Calculated properties

strontium zirconium selenide (P6<sub>3</sub>/mmc), 2 GPa | r²SCAN | calculated energy gap: 0.00 eV
ordered In<sub>0.4</sub>Al<sub>0.6</sub>P (Imm2), +2% equibiaxial strain in (100) | PET-OMAD-S+D3(BJ) (machine-learned potential) | elastic strain energy: 8.036 meV/atom | average in-plane stress (tensile positive): 2.950 GPa
Ga4AsSb3 (Fmm2) | r²SCAN | energy relative to the ordered Pmm2 structure: -3.357 meV/atom
InGa4P3As2 (R3m) | GGA-PBEsol | ΔH<sub>f</sub>: -0.31 eV atom⁻¹
CaCl2, sheet | LDA | calculated minimum vertical band gap: 5.841 eV
ordered GaAs<sub>0.8</sub>Sb<sub>0.2</sub> (Imm2) | CHGNet 0.3.0 (machine-learned potential) | mean atomic volume: 24.9 Å³ per atom
Co<sub>9</sub>Cu<sub>5</sub> (P3m1), -0.8% equibiaxial strain in (0001) | GGA-PBEsol | mean atomic volume: 10.6 Å³ per atom
AlB<sub>5</sub>N<sub>4</sub>P<sub>2</sub> (Cm) | rev-vdW-DF2 | calculated energy gap: 0.57 eV
CuAsF<sub>4</sub> (Cmmm), 8 GPa | GGA-PBEsol (remark: doubtful) | unit cell dimension a: 6.653 Å
TaMoS<sub>4</sub>, isolated sheet, biaxially strained in plane by +3% | r²SCAN | electronic density of states near the Fermi level (within about 0.2 eV): 0.353 states/eV per atom
La<sub>2</sub>ScAlO<sub>6</sub> (P4/mmm) | PBE0 | calculated minimum vertical band gap: 5.098 eV
ordered Sc<sub>0.5</sub>In<sub>0.25</sub>Al<sub>0.25</sub>N (Cmmm) | GGA-PBE | harmonic mean of the directional hole effective masses: 0.291 m0
NiPb<sub>3</sub>P<sub>4</sub> (I-42m), 4 GPa | LDA | electronic density of states near the Fermi level (within about 0.2 eV): 0.148 states/eV per atom
cubic SZO (Pm-3m), 1.5 GPa | PET-MAD-S 1.6 (machine-learned potential) | wavenumber of the lowest-lying optical phonon at the Brillouin zone centre (negative if imaginary): -69.09 cm-1
TiRuO<sub>4</sub> (P-42<sub>1</sub>m) | r²SCAN | bulk elastic modulus: 258 GPa
cadmium(II) chloride (R-3m), (0001) in-plane biaxial strain of +2%, no out-of-plane cell relaxation | r2SCAN+D3(BJ)-ATM | calculated minimum vertical band gap: 4.200 eV [experimental value: unstrained CdCl2 (R-3m): band gap = 6.4 eV (single crystal, near-normal-incidence reflectance)]
tungsten (Im-3m) | GGA-PBE | electronic density of states near the Fermi level (within about 0.2 eV): 0.446 states/eV per atom | Fermi-surface average of v<sub>F</sub>: 7.988 10⁵ m/s | VRH shear modulus G: 151.2 GPa | isotropic Young's modulus in the Voigt–Reuss–Hill (VRH) scheme: 390.9 GPa | elastic tensor component C<sub>11</sub>: 528.1 GPa | elastic tensor component C<sub>12</sub>: 207.1 GPa [experimental value: shear modulus = 161 GPa (polycrystal, 293 K), Young's modulus = 411 GPa (bcc), C11 = 501 GPa (bcc, single crystal, 298 K), C12 = 201 GPa (single crystal)]
alpha-quartz silicon dioxide | revPBE | calculated minimum vertical band gap: 6.324 eV [experimental value: SiO2 (P42/mnm): optical gap = 8.75 eV (single crystal, 290 K, optical absorption threshold)]
RbLuAsI (R3m), at 4 GPa | GGA-PBE | calculated minimum vertical band gap: 1.901 eV
BeHgZn2S4 (P3m1) | HSE06@PBE | calculated minimum vertical band gap: 1.997 eV
KNa<sub>2</sub>SbCl<sub>6</sub> (P4/m) | r2SCAN+rVV10 | electron effective mass m*: 0.25 m0
MnP-type nickel monosilicide (Pnma), uniaxial strain ε = +1.2% along [001] | PW91 | mean atomic volume: 12.3 Å³ per atom [experimental value: unstrained NiSi (Pnma): volume = 12.09 Å³/atom (diffraction)]
HfGeTi<sub>2</sub>O<sub>8</sub> (Pmm2), -2% equibiaxial strain in (001) | rev-vdW-DF2 | calculated minimum vertical band gap: 2.709 eV
CuSn (Pm-3m) | GGA-PBE | mean atomic volume: 19.1 Å³ per atom [experimental value: CuSn (P63/mmc): volume = 19.33 Å³/atom (diffraction)]
Li<sub>3</sub>Cd (Fm-3m) | revPBE | mean atomic volume: 18.4 Å³ per atom
K2BiSbS4 (C2/m) | PET-OMat-S (machine-learned potential) | bulk elastic modulus: 39 GPa
WMoS4, sheet, +2.25% biaxial strain in its plane | PBEsol+SOC | ionisation energy: 5.75 eV
ordered Hf<sub>0.5</sub>Zr<sub>0.5</sub>N (R-3m), -1.5% equibiaxial strain in (0001) | GGA-PBEsol | unit cell dimension a: 3.144 Å | cell length c: 15.95 Å | volumetric mass density: 10.87 g cm⁻³ | mean nearest-neighbour distance: 2.233 Å | shortest N–X distance (X in the first shell): 2.216 Å | longest N–X distance (X = first-shell neighbor): 2.285 Å
CuPt-ordered Ga<sub>0.5</sub>Al<sub>0.5</sub>As | LDA | transverse elastic wave velocity in the polycrystal: 3.102 km s⁻¹ | Θ<sub>D</sub> (elastic): 364.4 K
TiTaGe<sub>2</sub>Si<sub>2</sub> (F222) | TPSS | calculated energy gap: 0.00 eV
tetragonal BaTiO3 (P4mm) | GGA-PBE | calculated minimum vertical band gap: 2.292 eV [experimental value: smallest direct gap = 3.05 eV (tetragonal, single crystal, 298 K, from k^2 extrapolation, optical absorption edge)]
Sc<sub>2</sub>PBr<sub>2</sub>Cl (Pmmm), +2% equibiaxial strain in (010) | PET-OMat-S (machine-learned potential) | elastic strain energy: 9.057 meV/atom | average in-plane stress (tensile positive): 2.798 GPa